Calculated properties

Calculations on cubic ZnS (+0.75% [111] uniaxial strain) with DFT (PBEsol) yield a shear sound speed (polycrystalline) of 2.866 km s⁻¹ and a Θ_D (elastic) of 356.1 K. Experimentally, unstrained ZnS (sphalerite, F-43m) has a transverse speed of sound of 2.56 km/s. Experimentally, unstrained ZnS (zincblende, F-43m) has a Debye temperature of 300 K (300 K).

Calculations on Ti₂AlC MAX phase (space group P6₃/mmc) (+1.5% equibiaxial strain in (0001)) with DFT (PBEsol) yield a strain along the (0001) plane normal of -0.659 %.

With PBE0, we obtain for NaCl-type SrTe a theoretical VBM–CBM gap of 3.17 eV. Measurements on it find a smallest direct gap of 3.6 eV (optical spectroscopy).

With DFT (PBEsol), we obtain for InAl₂P₂As (space group I4̄m2) a volume per atom of 22.8 Å³/atom.